mTASK predicts that In3GaAs3P (P4/mmm) (+2.4% (001) biaxial strain, out-of-plane dimension fixed) has a density of states within about 0.2 eV of the Fermi energy of 0.504 states/eV per atom.

Experiment gives TaC (Fm-3m) a = 4.455 Å (B1 (NaCl), MC_x) and a density of 14.5 g/cm³ (cubic, 293 K). r2SCAN gives rock-salt TaC (Fm-3m) a lattice parameter a of 4.468 angstrom, a ρ of 14.37 g/cm³, an average nearest-neighbor distance of 2.234 angstrom and a minimum Ta–neighbor distance d_min of 2.234 angstrom.

HSE06 gives Zr4PbCdC2 (P-6m2) a theoretical VBM–CBM gap of 0.00 eV.

LDA gives Hf2CrPt (P4/mmm) (remark: doubtful: it includes the strain energy of another functional's geometry) an E_f of -0.49 eV atom⁻¹.

r2SCAN+D3(BJ) gives HfTiS2Se2 (P2/m) (at the lattice parameters of HfZrS2Se2) a shear modulus (VRH average) of 21.65 GPa, a Young's modulus E in the Hill approximation of 50.49 GPa and a ν_VRH of 0.166.

PBEsol gives Ca2BiI (Imma) an E − E(R-3m ordering) of 26.02 meV per atom.

PET-MAD-S 1.6 (machine-learned potential) gives MgHg2ZnTe4 (R3m) a volume per atom of 26.9 A^3/atom.

PET-OMAD-S (machine-learned potential) gives Mg3Pb3Cu4In4 (C2/m) (100% unlike-species pairs, C2/m ordering) an E_f of 0.05 eV atom⁻¹.

r2SCAN predicts that PdAg2Se (Cmcm) (at the lattice parameters of PdAg2S) has an average nearest-neighbor distance of 2.495 angstrom and a ⟨d⟩ from the Se site to its 6 NNs of 2.541 angstrom.

r2SCAN+rVV10 predicts that CoO2 (R-3m) has a net spin moment of 0.33 Bohr magnetons per atom.

SOGGA predicts that Cu6Sn (R-3m) (+2.25% (10-10) biaxial strain, out-of-plane dimension fixed) has a theoretical VBM–CBM gap of 0.00 eV.

r2SCAN predicts that RbKNaSb (P-6m2) has a lattice parameter a of 5.671 angstrom, a lattice constant c of 11.39 angstrom, a ρ of 2.819 g/cm³ and an average nearest-neighbor distance of 3.498 angstrom.

r2SCAN gives AlIn5P4Sb2 (Cm) a me* of 0.07 m_0.

HSE12s predicts that Pt4Au3 (R3) (at the lattice parameters of Pt4Cu3) has a density of states within about 0.2 eV of the Fermi energy of 0.420 states/eV per atom.

rVV10 predicts that C6H12O6Re2S2 (P-1) (under 4 GPa pressure) (remark: doubtful) has a me* of 2.29 m_0.

r2SCAN gives PbMgSe2 (Pmc21) (remark: doubtful) a directionally averaged hole effective mass (harmonic mean) of 0.901 m_0.

As measured, MgS (Fm-3m) has a volume of 17.61 Å³/atom (diffraction). vdW-DF3-opt2 predicts that wurtzite MgS (P63mc) (hexagonal wurtzite as starting point) has a volume per atom of 22.7 A^3/atom.

vdW-DF-C09 predicts that C3BrN (P21/m) has a me* of 0.86 m_0.

HSE06 predicts that Cs5CuAs2 (R-3m) has a theoretical VBM–CBM gap of 1.39 eV.

r2SCAN gives MnRuRhGa (R3m) a volume per atom of 13.5 A^3/atom.

HSE06+D3 predicts that InGa3Al4Se8 (P3m1) has a theoretical lowest direct band-gap energy E_dir of 2.170 eV.

Hartree-Fock predicts that Mo2S3Se (R3m) has a theoretical lowest direct band-gap energy E_dir of 4.394 eV.

r2SCAN gives Y3ScAl4O12 (Pm) an E_f of -3.62 eV atom⁻¹.

PBEsol gives TiMoCo6 (P-6m2) a volume per atom of 11.1 A^3/atom.

PBEsol predicts that BaMg2Cu3 (P4/mmm) (remark: without LO-TO splitting) has a maximum zone-center phonon frequency (no LO-TO splitting) of 269 cm⁻¹.

r2SCAN gives Cu2CoAl2 (I4/mmm) a theoretical VBM–CBM gap of 0.00 eV.

PBEsol predicts that SrTiN2O8 (C2/c) has a theoretical VBM–CBM gap of 2.22 eV.

Experiment gives Sb2Se2Te (R3m) a volume of 28.79 Å³/atom (diffraction). PBEsol+D3(BJ) gives Sb2Se2Te (R3m) a volume per atom of 27.1 A^3/atom.

OFR2 predicts that Ti3PO2 (P-3m1) has a volume per atom of 11.4 A^3/atom.

HSE12s predicts that PdNi12Ag3 (P4/mmm) (remark: doubtful: the cells may be in different spin or electronic states, so their differences needn't come from the stated change) has a net spin moment of 0.72 Bohr magnetons per atom.

HSE06 gives MoSi3C4 (Pmm2) (Pm order) a theoretical VBM–CBM gap of 0.00 eV.

r2SCAN+rVV10 predicts that PdNi3 (I4/mmm) has a density of states within about 0.2 eV of the Fermi energy of 1.257 states/eV per atom, a near-EF spin polarization of -81.84 % and a maximum atom-resolved spin moment of 0.870 Bohr magnetons.